Simulation summary

Sr₂Y₂As₃Cl (R-3m) by r2SCAN+rVV10 -> mean atomic volume 27.1 Å^3/atom
Mo₃O₈ (Cmmm) by DFT-r2SCAN -> theoretical density 4.72 g/cm³, formation energy with respect to competing phases 32 meV per atom, cohesive energy 5.68 eV per atom, density of states at the Fermi level 0.24 per eV per atom
WMoNi₂P₄ (Pmmn) by DFT-r2SCAN -> ΔEf -0.57 eV per atom
Cs₂Co₂O₅ (Cm) by r2SCAN+U -> theoretical density 3.79 g/cm³, formation energy with respect to competing phases 104 meV per atom
strontium metasilicate (SrSiO₃) (Pbcm) by r2SCAN+rVV10 -> mean atomic volume 12.5 Å^3/atom [experiment: SrSiO3 (C2/c): volume = 14.87 Å³/atom (293 K, diffraction)]
calcium ferrite-type NaAlSiO₄ by DFT-r2SCAN -> mean atomic volume 8.8 Å^3/atom [experiment: NaAlSiO4 (P32): volume = 13.44 Å³/atom (300 K, diffraction)]
CsAuS₃ (C2/c) by r2SCAN+rVV10 -> ΔEf -0.53 eV per atom
NaScHfO₄ (Cmc2₁) by DFT-HSE06 -> theoretical smallest direct band-gap energy Eg,dir 4.98 eV